DFT results

monoclinic SnGe2SiO8 in C2/m, monoclinic, -0.5% (001) biaxial strain; DFT (PBEsol); mean atomic volume 9.6 A^3/atom
Zr2Al in I4/mcm, +1% biaxial strain in the (001) plane; r2SCAN meta-GGA; DOS near EF (about ±0.2 eV) 1.042 states/eV per atom; strain energy 2.107 meV/atom; average in-plane stress (σxx + σyy)/2 (tensile > 0) 1.220 GPa
2H-tungsten(IV) selenide, +2% (0001) biaxial strain; PBE+D3(BJ); a 3.346 Å; cell parameter along the c axis 12.69 Å; mass density 9.221 g/cm^3; mean nearest-neighbour distance 2.549 Å; shortest Se–neighbor distance in the first coordination shell 2.549 Å; longest Se–X distance (X = first-shell neighbor) 2.549 Å [experimental value: unstrained WSe2 (2H hexagonal, P63/mmc): a = 3.282, c = 12.96 Å (quoted from earlier work); unstrained WSe2 (hexagonal, P63/mmc): density = 9 g/cm³]
Mo3S5Te, sheet, +0.5% biaxial strain in its plane; HSE06@PBE; calculated electronic band gap 2.12 eV